{"formula": "CuPt-ordered Ga2PAs", "sg": "R3m, #160", "xc": "DFT-PBE", "reciprocal of the direction-averaged inverse hole effective mass [m0]": 0.117}
{"formula": "GaP (gallium phosphide)", "sg": "R-3m, #166", "case": "(10-10)-plane biaxial strain: -2.4%", "xc": "DFT (LDA)", "reciprocal of the direction-averaged inverse hole effective mass [m0]": 0.223, "strain energy [meV per atom]": 13.96, "avg. in-plane stress (+ = tension) [GPa]": -4.763, "experimental value": "unstrained GaP (zincblende, F-43m): hole mass 0.5 m_e (300 K)"}
{"formula": "La3Si2N3O4", "sg": "Immm", "case": "+1.5% biaxial strain in the (001) plane", "xc": "DFT-PBE", "reciprocal of the direction-averaged inverse hole effective mass [m0]": 0.972, "strain energy [meV per atom]": 5.114, "avg. in-plane stress (+ = tension) [GPa]": 4.362}
{"formula": "chalcopyrite magnesium silicon phosphide", "xc": "SCAN", "reciprocal of the direction-averaged inverse hole effective mass [m0]": 0.367}
{"formula": "Mo2S3Se", "case": "sheet, -0.75% uniaxial strain along a shortest lattice vector", "xc": "DFT-r2SCAN", "remark": "doubtful", "reciprocal of the direction-averaged inverse hole effective mass [m0]": 3.038}
{"formula": "Li4SiGeO6", "sg": "Cm, #8", "case": "-1.2% strain applied along the [001] axis", "xc": "vdW-DF2", "reciprocal of the direction-averaged inverse hole effective mass [m0]": 2.683, "strain energy [meV per atom]": 0.533, "stress along the uniaxial loading direction (positive for tension) [GPa]": -1.283}
{"formula": "W4Se5Te3", "sg": "Cm", "case": "+1.5% uniaxial strain along [001]", "xc": "PBE+D3(BJ)", "reciprocal of the direction-averaged inverse hole effective mass [m0]": 0.970, "strain energy [meV per atom]": 2.448, "stress along the uniaxial loading direction (positive for tension) [GPa]": 2.392}
{"formula": "SrAl2ZrO6 (strontium aluminum zirconium oxide)", "sg": "R32, #155", "xc": "DFT-PBE", "remark": "doubtful", "reciprocal of the direction-averaged inverse hole effective mass [m0]": 1.986}
{"formula": "Zn2SiGeSb4", "sg": "Pc, #7", "xc": "MS2", "remark": "doubtful: the gap is so narrow that the bands may be inverted", "reciprocal of the direction-averaged inverse hole effective mass [m0]": 0.097}
{"formula": "NaLiO (sodium lithium oxide)", "sg": "P63/mmc, #194", "xc": "DFT (LDA)", "reciprocal of the direction-averaged inverse hole effective mass [m0]": 1.430}
{"formula": "HfSiO4", "sg": "F-43m", "case": "+2% biaxial strain in the (111) plane", "xc": "DFT-PBE", "remark": "doubtful", "reciprocal of the direction-averaged inverse hole effective mass [m0]": 1.957}
{"formula": "LuInGa2O6", "sg": "P-3m1", "xc": "DFT-PBEsol", "reciprocal of the direction-averaged inverse hole effective mass [m0]": 2.341}
{"formula": "AlTaO4 (aluminum tantalate)", "sg": "P-4m2, #115", "case": "external pressure of 12 GPa", "xc": "DFT-PBE", "remark": "doubtful", "reciprocal of the direction-averaged inverse hole effective mass [m0]": 1.071}
{"formula": "tetragonal rutile tin dioxide", "xc": "DFT-PBE", "reciprocal of the direction-averaged inverse hole effective mass [m0]": 1.467, "Voigt–Reuss–Hill shear modulus [GPa]": 84.01, "VRH-averaged elastic modulus E [GPa]": 216.6, "second-order elastic constant C11 [GPa]": 208.8, "second-order elastic constant C12 [GPa]": 139.8, "experimental value": "shear modulus 101.67 GPa (rutile, 298 K, Hill average from single-crystal constants, ultrasonic pulse), Young's modulus 262 GPa (single crystal, Voigt-Reuss-Hill average of ultrasonic elastic constants), C11 261.7 GPa (single crystal), C12 177.2 GPa (single crystal)"}
{"formula": "Cs2Se3 (cesium selenide)", "sg": "Cmc21, #36", "case": "with the lattice vectors of Cs2Te3", "xc": "DFT-PBEsol", "reciprocal of the direction-averaged inverse hole effective mass [m0]": 3.380, "Voigt–Reuss–Hill shear modulus [GPa]": 3.71, "VRH-averaged elastic modulus E [GPa]": 8.20, "Poisson's ratio (Voigt–Reuss–Hill average)": 0.106, "longitudinal sound velocity vl (polycrystalline) [km/s]": 1.465}
{"formula": "TiSi3O8", "sg": "C2/m, #12", "case": "(010)-plane biaxial strain: +2.25%", "xc": "LAK", "reciprocal of the direction-averaged inverse hole effective mass [m0]": 1.723}
{"formula": "Ag3AsSe3", "sg": "R3c, #161", "case": "(0001) biaxial strain, ε∥ = +2.25%, ε⊥ = 0", "xc": "mBJ", "reciprocal of the direction-averaged inverse hole effective mass [m0]": 0.437}
{"formula": "RbOH (rubidium hydroxide)", "sg": "P21/m, #11", "case": "(010)-plane biaxial strain: +1.5%", "xc": "DFT-PBEsol", "remark": "doubtful", "reciprocal of the direction-averaged inverse hole effective mass [m0]": 1.894}
{"formula": "Ga2AlPAs2", "sg": "P3m1, #156", "case": "(11-20) biaxial strain, ε∥ = +1.5%, ε⊥ = 0", "xc": "DFT-PBEsol", "reciprocal of the direction-averaged inverse hole effective mass [m0]": 0.124, "strain energy [meV per atom]": 5.476, "avg. in-plane stress (+ = tension) [GPa]": 2.589}
{"formula": "MgZn7O8", "sg": "Pm", "case": "-0.8% uniaxial strain along [010]", "xc": "r2SCAN+D3(BJ)", "reciprocal of the direction-averaged inverse hole effective mass [m0]": 0.659}
{"formula": "CdZnSe2", "sg": "P3m1", "case": "at 6 GPa", "xc": "DFT-PBEsol", "reciprocal of the direction-averaged inverse hole effective mass [m0]": 0.227}
{"formula": "rhombohedral lanthanum aluminate", "case": "(11-20)-plane biaxial strain: +3%", "xc": "mBJ", "reciprocal of the direction-averaged inverse hole effective mass [m0]": 1.496}
{"formula": "Al5B2As7", "sg": "R3m", "xc": "SCAN", "reciprocal of the direction-averaged inverse hole effective mass [m0]": 0.219}
{"formula": "Al2BiBr", "sg": "Cm", "xc": "PBE+D3(BJ)", "remark": "doubtful: the gap is so narrow that the bands may be inverted", "reciprocal of the direction-averaged inverse hole effective mass [m0]": 0.413}